First-principles data

| Compound | Space group | System | Functional | Result | measured |
|---|---|---|---|---|---|
| Ge1 K2 Mg1 O4 | I-4 | - | r2SCAN+D3(BJ) | CBM effective mass 0.42 m0 | - |
| As1 F4 | P1 | - | GW (G₀W₀@r2SCAN) | calculated band gap E_g 8.52 eV | - |
| full-Heusler Co2MnGa | - | +4.5% [111] uniaxial strain | PET-OMat-S (machine-learned potential) | lowest optical phonon frequency at Γ (imaginary shown as negative) 193.0 cm⁻¹ | - |
| Pd1 V5 | Cmmm | - | PET-OMAD-S (machine-learned potential) | lowest optical phonon frequency at Γ (imaginary shown as negative) 141.5 cm⁻¹ | - |
| w-boron arsenide | - | - | mBJ | calculated band gap E_g 1.70 eV | BAs (cubic (zinc blende), F-43m): band gap = 1.82 eV (single crystal, 300 K, UV-visible absorption) |
| C1 N1 Si2 Zr4 | P-3m1 | -1.5% (0001) biaxial strain | DFT-PBEsol | near-Fermi-level density of states (DOS, window half-width ≈ 0.2 eV) 0.338 states/eV per atom; total energy per atom referenced to zero strain 5.929 meV per atom; half-trace of the in-plane stress tensor (compression negative) -4.214 GPa | - |
| Cu2 K2 S1 Se1 | C2/m | - | PET-MAD-S 1.6 (machine-learned potential) | transverse sound velocity v_t of the polycrystalline aggregate 2.634 km s⁻¹; Debye temperature derived from elastic moduli 305.8 K | - |
| Ac1 Na1 Se2 Sr2 Te2 | P2/m | +3% axial strain along [010] at fixed cross-section | DFT-r2SCAN | static ε_r 15.1 | - |